Calculated properties

compound & symmetry & case & method & remark & calculated band gap [eV] & observed \\
\hline
MnCo2Sn & Fm-3m & +1.5% biaxial strain in the (111) plane & PBEsol+DMFT & - & 0.00 & - \\
Ca$_3$CdO$_4$ & #47 & - & evGW0@r2SCAN & - & 4.04 & - \\
Sc$_5$PdGe$_4$ & #123 & - & HSE12+SOC & - & 0.00 & - \\
BaCoGa$_6$ & #123 & 15 GPa & HSE06 & - & 0.00 & - \\
TiSnTaSe$_6$ & #156 & - & r2SCAN+rVV10 & - & 0.00 & - \\
NbO$_2$ & #225 & - & HSE06 & doubtful: a missing or small moment may come from starting with too little spin, or none & 0.00 & NbO2 (I41/a): band gap = 0.88 eV \\
Ta$_3$Ni$_4$ & #139 & ε$_{biax}$ = +1.6% in the (110) plane, all other strains zero & r²SCAN & - & 0.00 & - \\
Pb$_2$In$_2$O$_5$ & #71 & - & evGW0@PBEsol & - & 2.27 & - \\
NiPt$_3$Te$_4$ & #69 & (001)-plane biaxial strain: +1% & r²SCAN & - & 0.00 & - \\
Lu2Br5 & P21/m & +1.5% uniaxial strain along [010] & HSE06+D3(BJ) & - & 0.00 & - \\
LuGa2Al4P7 & Imm2 & at 1 GPa & HSE06 & - & 1.74 & - \\
H$_8$N$_2$ClF & #216 & - & HSE06 & - & 7.09 & - \\
ordered PbSe$_{0.5}$Te$_{0.5}$ & #166 & - & HSE06 & - & 0.98 & PbSe0.5Te0.5 (alloy, Fm-3m): band gap = 0.3 eV (300 K, optical gap) \\
LiAu$_5$ & #10 & - & BEEF-vdW & - & 0.00 & - \\
Zr$_4$N$_3$ & #65 & (001)-plane biaxial strain: +2.4% & HSE06 & - & 0.00 & - \\
Pt6AlIn & P4/mmm & P4/mmm order with 33% unlike pairs & HSE06 & - & 0.00 & - \\